thallium gallium diselenide (space group I4/mcm) | r²SCAN+rVV10 | D_calc 6.94 g/cm3 | ΔE vs. competing phases -81 meV atom⁻¹ | cohesive energy (E_coh) 3.37 eV atom⁻¹ [measured: density = 6.72 g/cm³ (TlSe type, high-pressure form II, directly measured density)]
ScNbN2 (space group P63/mmc), neutral nitrogen-site vacancy, μ_N at the N-rich limit | r²SCAN | formation energy 4.5 eV
Mn13Fe2 (space group C2/m) | r²SCAN | modulus of rigidity (G) 50 GPa | E 126 GPa
Zr4AlC2 (space group Cmcm), dilute solid solution of phosphorus | r²SCAN | C-site substitutional solution enthalpy of P -2.77 eV | solution energy of P on the C site at saturation 0.56 eV | change in supercell volume on replacing one carbon atom with phosphorus 11.7 Å3
YBCO-124 (Ba2YCu4O8) | r²SCAN | total magnetic moment per atom 0.0 μB per atom
ThPt2 (space group I4/mmm) | r²SCAN+rVV10 | B0 166 GPa
Sc4HfN5 (space group Immm) | r²SCAN | elongation of the Wulff shape 1 | particle flatness (Wulff model) 1 | mean specific surface energy of the Wulff polyhedron 1.467 J m⁻² | formation energy of a 5-nanometer particle -2.030 eV atom⁻¹ | Wulff shape sphericity Ψ 0.81
LiSr2NiN2 (space group Pmmm) | r²SCAN | D_calc 4.27 g/cm3 | ΔE vs. competing phases -3 meV atom⁻¹
SrPdIn (space group Pnma), (210) surface | r²SCAN+rVV10 | γ_surf 0.9 J m⁻²
CePtBi (space group F-43m) | r²SCAN | D_calc 11.16 g/cm3 | ΔE vs. competing phases -85 meV atom⁻¹ | cohesive energy (E_coh) 5.10 eV atom⁻¹
K2NiF4-type Rb2MgF4 (space group I4/mmm) | r²SCAN+rVV10 | modulus of rigidity (G) 23 GPa | E 60 GPa
antimony phosphate (space group P21/m) | r²SCAN+rVV10 | B0 46 GPa [measured: bulk modulus = 36 GPa (monoclinic layered, 300 K, high-pressure powder XRD)]
Gd2WO6 (space group P212121) | HSE06 | calculated direct gap Eg^dir 4.95 eV | calculated band gap with SOC 4.87 eV
BiSe2 (space group C2/m), (311) surface | r²SCAN+rVV10 | γ_surf 0.4 J m⁻²
HfTe2 (space group P-3m1) | optB86b-vdW | D_calc 8.05 g/cm3 | ΔE vs. competing phases -92 meV atom⁻¹ | density of states at the Fermi level 0.29 per eV per atom
GdYPt (space group Pnma) | r²SCAN+rVV10 | surface energy γ of the lowest-energy face in its most stable termination 1.15 J m⁻² | Φ (lowest-energy face, lowest-energy termination) 3.02 eV
Fe2Al3Si (space group Fd-3m) | r²SCAN | D_calc 4.75 g/cm3 | ΔE vs. competing phases 8 meV atom⁻¹ | cohesive energy (E_coh) 4.38 eV atom⁻¹ | density of states at the Fermi level 0.32 per eV per atom
La2Au (space group Pnma), (013) surface | r²SCAN | work function Φ 2.9 eV
Pd2HfGa (space group P63/mmc) | r²SCAN | enthalpy of formation -0.8 eV atom⁻¹
BiSc3S6 (space group P21/m), molybdenum atom occupying a scandium lattice site | the study of a defect in HSE06 (with r²SCAN's lattice and size correction) | EC − ED (HSE06) 1.64 eV | HSE06 energy separation between the deepest defect level and the nearest band edge 0.77 eV
Zn3Ni36RhO40 (space group P-1) | r²SCANh | D_calc 6.95 g/cm3 | ΔE vs. competing phases 31 meV atom⁻¹
Bi4GeSe7 (space group P-3m1), neutral selenium-site vacancy | HSE06+D3 | change in net magnetic moment per vacancy 0.00 μ_B
CsGaS3 (space group P21/c) | r²SCAN | electronic contribution to the dielectric constant from r2SCAN 3.70
Ca2Pt2Si (space group C2/c), neutral Ca vacancy | r²SCAN | change in net magnetic moment per vacancy 0.00 μ_B